Task: estimate the PBE result for fluorite CaF₂ (under biaxial strain of -0.5% in the (001) plane).
Answer: calculated minimum direct energy gap 7.394 eV
In the lab, unstrained CaF2 (fluorite, Fm-3m) shows a smallest direct gap of 11.7 eV (single crystal, Γ15-Γ1 interband transition, above exciton peak, reflection spectra).

Task: estimate the PBE result for InF₃ in Pm3̄m (under biaxial strain of -1% in the (110) plane).
Answer: density 3.911 g/cm^3, mean nearest-neighbour distance 2.086 angstrom, d_min(In–first shell) 2.076 angstrom, longest In–neighbour distance in the first coordination sphere 2.096 angstrom and strain component in the direction normal to (110) 0.956 %
Experiment gives unstrained InF3 (hexagonal, R-3c) a density of 4.39 g/cm³ (298 K).

Task: estimate the PW91 result for Ni in Fm-3m (remark: doubtful).
Answer: magnetic moment 0.00 μB/atom
Experimentally, Ni (Fm-3m) has a saturation moment per atom of 0.6 μB (fcc).

Q: What does PBE+rVV10L give for MgInTe₂I in P2/m (lattice parameters set to MgInSe₂I values)?
A: The DOS within ~0.2 eV of EF is 0.220 states/eV per atom.

Q: What does PBEsol give for TaRu2Al in P4/mmm (+1.8% shear strain between [100] and [001])?
A: The DOS within ~0.2 eV of EF is 0.241 states/eV per atom and the Fermi-surface average of vF is 4.525 10⁵ m/s.

Q: What does LDA (VWN) give for 1T-SnSe2 in P-3m1?
A: The calculated minimum direct energy gap is 0.640 eV.
As measured, it has a smallest direct gap of 1.62 eV (optical measurement).

Task: estimate the optB88-vdW result for TaNbP₂ in Imm2 (17% unlike-species pairs, Imm2 ordering) (remark: doubtful: it includes the strain energy of another functional's geometry).
Answer: heat of formation -0.95 eV/atom

Q: What does PBEsol give for rock-salt RbCl in Fm3̄m (under biaxial strain of -3% in the (001) plane)?
A: The density is 3.020 g/cm^3, the mean nearest-neighbour distance is 3.174 angstrom, the d_min(Rb–first shell) is 3.174 angstrom, the longest Rb–neighbour distance in the first coordination sphere is 3.300 angstrom and the strain component in the direction normal to (001) is 0.851 %.
Experimentally, unstrained RbCl (NaCl type, Fm-3m) has a density of 2.76 g/cm³.

Q: What does PET-MAD-S 1.6 (machine-learned potential) give for GeSi₄ in R3m?
A: The V/N is 20.6 Å^3/atom.

Task: estimate the PBE+D3(BJ) result for LuNbSe₆ in Pm.
Answer: DOS within ~0.2 eV of EF 0.252 states/eV per atom

Q: What does PET-OMat-S+D3(BJ) (machine-learned potential) give for rock-salt YN in Fm3̄m (uniaxial [110] strain of -1.6%)?
A: The frequency of the lowest Γ-point optical mode (negative values denote imaginary frequencies) is 163.8 cm⁻¹.

Task: estimate the PBE result for MgHg₃Zn₂S₆ in P3m1 (under uniaxial strain of -2.25% in the [0001] direction, other dimensions fixed).
Answer: mean nearest-neighbour distance 2.431 angstrom, d_min(Zn–first shell) 2.326 angstrom and longest Zn–neighbour distance in the first coordination sphere 2.433 angstrom